First-principles data

crystal & space group & system & functional & remark & result & observed \\
\hline
Sr2TiSnO6 & P4/mmm & P4/mmm order with 33% unlike pairs & PBEsol & - & volumetric mass density 5.774 g cm⁻³; average distance from each atom to its closest neighbor 2.120 Å & - \\
SSeSn & C2/m, no. 12 & +2% strain applied along the [010] axis & PBEsol0 & - & computed E_gap 1.77 eV & SSeSn (alloy, P-3m1): band gap 1.59 eV (nanostructure, diffuse reflectance) \\
Ga6N8ScY & C2/m, no. 12 & - & PBEsol & - & V/N 10.4 A^3/atom & - \\
C5W3Zr3 & Cm, no. 8 & - & r2SCAN & - & volumetric mass density 10.67 g cm⁻³; average distance from each atom to its closest neighbor 2.120 Å; a-axis length 5.521 Å; cell length b 9.546 Å; unit cell dimension c 5.550 Å; conventional-cell β 109.6 degrees & - \\
Mg3P2 & P-3m1, no. 164 & - & PBEsol & - & second-order elastic constant C13 32.81 GPa; second-order elastic constant C33 103.2 GPa; second-order elastic constant C44 32.99 GPa; Poisson's ratio ν_H in the Hill approximation 0.296; polycrystalline longitudinal sound velocity 6.672 km/s; v_t (polycrystal) 3.590 km/s & - \\
Ge2HfSi & P-4m2, no. 115 & - & PBEsol & - & enthalpy of formation 0.40 eV atom⁻¹ & - \\
PbSi4 & R3m, no. 160 & - & PBEsol & - & enthalpy of formation 0.27 eV atom⁻¹ & - \\
zinc-blende CSn & - & - & SevenNet-0 (machine-learned potential) & - & bulk modulus K 157 GPa & - \\
Al2LaLuO6 & I-42m, no. 121 & - & LDA & - & computed E_gap 3.79 eV & - \\
Hg3S2Te & C2 & +1.2% biaxial strain in the (100) plane & GW (G₀W₀@PBE) & - & computed E_gap 1.19 eV & - \\
K2Te & Fm-3m & - & GW (G₀W₀@LDA) & - & computed E_gap 3.50 eV & - \\
ordered Zn0.25Cd0.75Se & P-43m, no. 215 & - & PBE & - & m_e* 0.06 m_0 & - \\
Cd4MgSe2Te4Zn & P3m1, no. 156 & - & PBE & doubtful: it includes the strain energy of another functional's geometry & enthalpy of formation -0.53 eV atom⁻¹ & - \\
O4SiZr & P63mc, no. 186 & - & PBEsol & - & volumetric mass density 2.167 g cm⁻³; average distance from each atom to its closest neighbor 1.682 Å; a-axis length 5.840 Å; unit cell dimension c 9.511 Å; average Zr-site bond length (4 nearest neighbors) 1.944 Å & O4SiZr (α, I41/amd): density 4.7 g/cm³ \\
F8Tl5V & R-3m, no. 166 & - & PBE+U & - & V/N 23.2 A^3/atom & - \\
ZrTi2MoN4 & P4/mmm & - & PBE & doubtful: it includes the strain energy of another functional's geometry & enthalpy of formation -1.28 eV atom⁻¹ & - \\
ordered CuAsS1.5Te0.5Se & Cm, no. 8 & - & PBE & - & volumetric mass density 4.222 g cm⁻³; average distance from each atom to its closest neighbor 2.350 Å; a-axis length 10.27 Å; cell length b 7.598 Å; unit cell dimension c 8.195 Å; conventional-cell β 125.9 degrees & - \\
RhNiAl2 & P4/mmm & - & PBE & - & second-order elastic constant C13 145.0 GPa; second-order elastic constant C33 228.8 GPa; second-order elastic constant C44 113.3 GPa; Poisson's ratio ν_H in the Hill approximation 0.301; polycrystalline longitudinal sound velocity 6.343 km/s; v_t (polycrystal) 3.385 km/s & - \\
AsCoIPt & P3m1, no. 156 & - & PBE & - & volumetric mass density 9.610 g cm⁻³; average distance from each atom to its closest neighbor 2.536 Å; a-axis length 3.721 Å; average Co-site bond length (7 nearest neighbors) 2.585 Å & - \\
CrF6Nb & I4/mmm, no. 139 & +4.5% biaxial (001) strain at constant perpendicular cell length & r2SCAN & doubtful & computed E_gap 0.63 eV & - \\
Cd3SeTe2 & P3m1, no. 156 & +1% strain applied along the [1-100] axis & PBE & - & V/N 34.2 A^3/atom & - \\
ordered Sn0.25Ge0.25Si0.5O2 & P3m1, no. 156 & - & PBEsol & - & computed lowest direct band-gap energy E_dir 3.107 eV & - \\
HfTa & Cmmm, no. 65 & fixed TiTa cell & PBEsol & - & average distance from each atom to its closest neighbor 2.807 Å; average Hf-site bond length (8 nearest neighbors) 2.808 Å & - \\
bcc Ti & - & - & r2SCAN+D3(BJ) & - & V/N 16.8 A^3/atom & volume 17.68 Å³/atom (298 K, diffraction) \\